Calculated properties

* C3GeNbW in P3m1: GGA-PBEsol volume 12.8 Å³ per atom
* Pb2Fe2OS2F2 in I4/mmm, -2% biaxial strain in the (001) plane: HSE volume 16.5 Å³ per atom
* InAl4P3Sb2 in R3m: GGA-PBEsol volume 24.7 Å³ per atom
* gamma-Ge3N4, uniaxial [111] strain of +1.5%: PET-OMat-S (machine-learned potential) volume 10.4 Å³ per atom
* C2GeSi4Sn5 in Cm: PET-OMAD-S (machine-learned potential) volume 21.4 Å³ per atom
* L12 Ir3Ti, +1% biaxial strain parallel to (111): GGA-PBEsol volume 14.3 Å³ per atom; vs experimental value: unstrained Ir3Ti (Pm-3m): volume 14.36 Å³/atom (diffraction)
* Rb2SnBrI3 in Immm: GGA-PBEsol volume 45.5 Å³ per atom
* CuHf2Pd in P4/mmm: GGA-PBEsol volume 17.0 Å³ per atom
* Be2N3P in Cmc21, uniaxial [001] strain of -0.75%: r²SCAN+D3(BJ)-ATM volume 7.7 Å³ per atom
* SnPb2S2I2 in C2/m: r²SCAN+SOC volume 34.7 Å³ per atom
* HfTe in I41md: DFT-LDA volume 22.5 Å³ per atom
* MnTe in Cmc21, uniaxial [100] strain of +1.6%: PBE0-1/3 volume 32.8 Å³ per atom; vs experimental value: unstrained MnTe (P63/mmc): volume 25.20 Å³/atom (diffraction)
* Pd2AlGa in P4/mmm: GGA-PBEsol volume 14.2 Å³ per atom
* CaCdK2Sb2 in P-4m2: DFT-LDA volume 31.9 Å³ per atom
* CuAlS2 in P63/mmc, -1.2% uniaxial strain along [11-20]: r²SCAN+D3(BJ)-ATM volume 18.1 Å³ per atom; vs experimental value: unstrained CuAlS2 (I-42d): volume 18.38 Å³/atom (diffraction)
* GeSi in P-6m2: MACE-MPA-0 (machine-learned potential) volume 21.8 Å³ per atom
* IrLiSe2 in R-3m: r²SCAN volume 18.6 Å³ per atom
* Ba2O6TaZr in Fm-3m: DFT-LDA volume 13.7 Å³ per atom
* Ga2MgN4Sn in I-42m: DFT-LDA volume 12.4 Å³ per atom
* Zn2GaPN4 in I-4, +2% biaxial strain in the (001) plane: r²SCAN+D4 volume 10.7 Å³ per atom
* WSSe in R3m: r²SCAN+D3(BJ) volume 19.2 Å³ per atom
* CoIrSi2Sr in I-4m2: optB88-vdW volume 17.4 Å³ per atom
* B7Bi3P2Sb2 in R3m, P = 7.5 GPa: r²SCAN+D3(BJ)-ATM volume 16.0 Å³ per atom
* MoP in P-6m2: GGA-PBEsol volume 14.1 Å³ per atom; vs experimental value: volume 14.35 Å³/atom (diffraction)
* SiSn in Pmma: MS0 volume 26.8 Å³ per atom
* Sr3Se2Te in P-3m1: r²SCAN volume 33.1 Å³ per atom
* AuFe4Zr in F-43m: BEEF-vdW volume 14.2 Å³ per atom
* Al3CuGaInO8 in R3m: r²SCAN volume 10.1 Å³ per atom
* As3Ga2In2P in P3m1, uniaxial [0001] strain of +1.2%: GGA-PBEsol volume 24.9 Å³ per atom
* CrIr3 in Pm-3m, uniaxial [111] strain of +1%: GGA-PBEsol volume 13.6 Å³ per atom
* AlCr2Mn3 in P4/mmm, P = 10 GPa: r²SCAN volume 10.8 Å³ per atom
* AuS in C2/m, -1.5% biaxial strain in the (100) plane: HSE06+D3 volume 22.4 Å³ per atom